Volume: calculated and measured

Pb4La2O7 (P-1): calculated: HSE06 21.07 Å³/atom; r2SCAN+rVV10 19.42 Å³/atom | measured: 19.57 Å³/atom (293 K, diffraction)
C8H10N2O2 (P21): calculated: r2SCAN+rVV10 8.79 Å³/atom | measured: 9.21 Å³/atom (100 K, diffraction)
C9H8ClNO3 (P-1): calculated: r2SCAN+D3(BJ) 10.44 Å³/atom; rVV10 10.43 Å³/atom; HSE06+D3 10.71 Å³/atom; r2SCAN+rVV10 10.28 Å³/atom; PET-MAD-S 1.6+D3(BJ) (machine-learned potential) 10.56 Å³/atom | measured: 10.76 Å³/atom (120 K, diffraction)
Pr2Ni7P4 (Pmn21): calculated: r2SCAN 14.11 Å³/atom; PBE 14.07 Å³/atom | measured: 13.99 Å³/atom (diffraction)
OsF5 (P21/c): calculated: r2SCAN+rVV10 12.96 Å³/atom | measured: 13.53 Å³/atom (diffraction); 14.18 Å³/atom (diffraction)
rock-salt ScAs: calculated: BLYP 21.58 Å³/atom; r2SCAN 20.51 Å³/atom; HSE06 20.45 Å³/atom; PBE 20.67 Å³/atom; PBEsol 19.82 Å³/atom | measured: 20.39 Å³/atom (diffraction)
Th6Mn23 (Fm-3m): calculated: r2SCAN 18.33 Å³/atom | measured: 16.93 Å³/atom (diffraction)
ScAlO3 (Pnma): calculated: SevenNet-0 (machine-learned potential) 10.8 Å³/atom; r2SCAN 10.28 Å³/atom; PBEsol 10.41 Å³/atom; rigid-ion Morse (force field) 10.29 Å³/atom; PBE 10.82 Å³/atom | measured: 9.30 Å³/atom (283 K, diffraction); 9.30 Å³/atom (293 K, diffraction)
scheelite-type PbWO4 (I41/a): calculated: LDA 14.15 Å³/atom; HSE06 15.27 Å³/atom; PBE 15.68 Å³/atom; PBE0 15.25 Å³/atom; r2SCAN 15.06 Å³/atom | measured: 15.04 Å³/atom (290 K, diffraction)
CsSc(SeO3)2 (Pnma): calculated: optB88-vdW 17.13 Å³/atom; PBE0 17.91 Å³/atom; SCAN 17.23 Å³/atom; PBE 18.49 Å³/atom; rev-vdW-DF2 17.14 Å³/atom | measured: 17.12 Å³/atom (298 K, diffraction)
Mo2IrB2 (Pnnm): calculated: r2SCAN 11.19 Å³/atom; PBE 11.33 Å³/atom; PBEsol 11.05 Å³/atom; revTPSS 11.08 Å³/atom | measured: 11.20 Å³/atom (diffraction)
C12H11Cl3CoN6 (P-1): calculated: rVV10 11.67 Å³/atom; r2SCAN+rVV10 11.52 Å³/atom; r2SCAN+D3(BJ) 11.66 Å³/atom | measured: 11.87 Å³/atom (100 K, diffraction)
Cs2RbBiF6 (Fm-3m): calculated: LDA 21.79 Å³/atom; PBE0 24.22 Å³/atom; PBEsol 23.4 Å³/atom; HSE06 24.23 Å³/atom; r2SCAN 23.62 Å³/atom | measured: 22.96 Å³/atom (diffraction)
pyrite-type PtP2 (Pa-3): calculated: optB88-vdW 16.14 Å³/atom; HSE06 15.39 Å³/atom; PBEsol 15.39 Å³/atom; rSCAN 15.63 Å³/atom; r2SCAN 15.64 Å³/atom | measured: 15.40 Å³/atom (diffraction)
V3CAs (Cmcm): calculated: HSE06 11.71 Å³/atom; r2SCAN+rVV10 11.89 Å³/atom; PBE 12.15 Å³/atom; r2SCAN 11.98 Å³/atom; PBEsol 11.73 Å³/atom | measured: 12.21 Å³/atom (diffraction)
bcc Cr: calculated: PBE0 14.16 Å³/atom; LDA 10.86 Å³/atom; r2SCAN 11.21 Å³/atom; PBE 11.55 Å³/atom; HSE06 11.11 Å³/atom | measured: 11.99 Å³/atom (diffraction)